Simulation summary

compound, space group, lab value, method, volume at 300 K with vibrations by PBEsol [Å³ per atom]
ZrBeSi, I41md, -, "PBEsol, at 300 K with vibrations", 14.44
TbAs, Fm-3m, volume = 24.73 Å³/atom (diffraction), "PBEsol, at 300 K with vibrations", 24.14
TaZr, "P4/nmm, No. 129", -, "PBEsol, at 300 K with vibrations", 19.98
CsCl-type LuPd, Pm-3m, volume = 19.91 Å³/atom (diffraction), "PBEsol, at 300 K with vibrations", 19.69
Zr5GeSb3, "P6_3/mcm, No. 193", -, "PBEsol, at 300 K with vibrations", 20.74
yttrium platinum antimonide, "P6_3mc, No. 186", YPtSb (F-43m): volume = 23.05 Å³/atom (diffraction), "PBEsol, at 300 K with vibrations", 22.01
HgTm, "Pm-3m, No. 221", volume = 23.96 Å³/atom (diffraction), "PBEsol, at 300 K with vibrations", 23.80
Al4Ga2Si5P5, "R3m, No. 160", -, "PBEsol, at 300 K with vibrations", 20.56